Crystal; Space group; System; Functional; Remark; Result; measured
V2S2SeTe; -; free-standing 2D crystal; GGA-PBE; doubtful; electron work function 4.9 eV; -
ordered Hf0.25Ti0.75Si; Pmmm; -; r2SCAN meta-GGA; -; heat of formation -0.5 eV per atom; -
Rb2O6IBr; R3m; (10-10) plane strained biaxially by +1.5%; GGA-PBEsol; -; "ΔE vs. the undeformed cell 1.021 meV per atom; average of the two in-plane principal stresses (tension taken as positive) 0.573 GPa"; -
TaHfC2; R-3m; on the lattice of TaNbC2; GGA-PBEsol; -; "product of resistivity and electron mean free path in the ab plane 10.07 10⁻¹⁶ Ω m²; product of resistivity and electron mean free path along the c direction 9.003 10⁻¹⁶ Ω m²"; -
Pt2NbTe6; C2/m; -; optB88-vdW; doubtful: the average over energy may be far from the value at the Fermi level itself, and can even change the other way; mean density of states in a window of roughly ±0.2 eV centred on E_F 0.579 states/eV per atom; -
cubic TiBaO3; -; -; DFT-LDA; doubtful; harmonic average of the effective mass of holes over crystal directions 1.140 mₑ; -
TlSe-type InTlS2; -; -; r2SCAN meta-GGA; -; harmonic average of the effective mass of holes over crystal directions 0.617 mₑ; -
NiBe3NaF9; P-6c2; -; PBE+U; -; magnetic moment per atom 0.1 μB per atom; -
CLYC (YLiCs2Cl6); -; under uniaxial strain of -1% in the [110] direction; optB88-vdW; doubtful; harmonic average of the effective mass of holes over crystal directions 1.551 mₑ; -
SnCaNCl; R3m; -; PET-MAD-S 1.6 (machine-learned potential); -; frequency of the lowest Γ-point optical mode (negative values denote imaginary frequencies) 82.73 cm⁻¹; -
bcc Ni; -; -; GGA-PBE; -; average volume per atom 11 Å³ per atom; Ni (Fm-3m): volume = 10.94 Å³/atom (293 K, diffraction)
ordered Ga0.4Al0.6Sb; Imm2; (100) plane strained biaxially by -0.75%; PET-OMAD-S+D3(BJ) (machine-learned potential); -; "ΔE vs. the undeformed cell 1.113 meV per atom; average of the two in-plane principal stresses (tension taken as positive) -0.834 GPa"; -
hexagonal diamond Si; P6_3/mmc; (0001) plane strained biaxially by -1.5%; revPBE; -; computed E_g (direct) 1.272 eV; unstrained Si (Fd-3m): smallest direct gap = 3.5 eV (single crystal, approximate)
BiLi; P4/mmm; P = 4 GPa; GGA-PBEsol; -; mean Fermi velocity ⟨v_F⟩ 14.99 10⁵ m/s; -
t-HfO2; -; under biaxial strain of -3.6% in the (001) plane, other dimensions fixed; GW (G0W0@LDA); -; computed band gap 6.3 eV; unstrained HfO2 (P21/c): band gap = 5.9 eV
Pb2HfTiO6; P4/mmm; -; GGA-PBEsol; -; "length of lattice vector a 4.035 Å; lattice parameter c 7.984 Å; theoretical density 9.410 g/cm3; average nearest-neighbor distance 2.137 Å"; -